{"formula": "trimanganese carbide", "sg": "Pnma, #62", "xc": "DFT (LDA)", "remark": "doubtful", "mass per unit volume [g/cm^3]": 8.508, "lattice parameter b [Å]": 6.535, "c-axis length [Å]": 4.361, "experimental value": "density = 7.53 g/cm³ (X-ray), a = 5.08, b = 6.772, c = 4.53 Å (experimental cell quoted in Table S5, on the paper's own axes)"}
{"formula": "kyawthuite (bismuth antimonate)", "xc": "HSE06@PBE", "calculated band-gap energy [eV]": 4.09}
{"formula": "Bi2Sb2Se3Te3", "sg": "R3m", "case": "-2% uniaxial strain along [1-100]", "xc": "PBE+D3", "remark": "doubtful: the gap is so narrow that the bands may be inverted", "electron effective mass m* [m_0]": 0.18}
{"formula": "alpha-trilithium antimonide", "xc": "PBEsol+D3", "volume [Å^3/atom]": 18.6, "experimental value": "volume = 19.88 Å³/atom (diffraction)"}
{"formula": "fluorite cadmium difluoride", "xc": "DFT (r2SCAN)", "calculated band-gap energy [eV]": 3.72, "experimental value": "band gap = 8.0 eV (approximate)"}
{"formula": "WCl6", "sg": "Im-3m", "xc": "DFT (LDA)", "volume [Å^3/atom]": 30.9, "experimental value": "WCl6 (R-3): volume = 25.50 Å³/atom (diffraction)"}
{"formula": "ordered MgSe0.25Te0.75", "sg": "P3m1, #156", "case": "+1.5% biaxial (0001) strain at constant perpendicular cell length", "xc": "DFT-PBE", "remark": "without LO-TO splitting", "highest Γ-point phonon frequency [cm⁻¹]": 284}
{"formula": "YInAlSb3", "sg": "I4mm", "xc": "DFT-PBEsol", "E_form [eV atom⁻¹]": -0.29}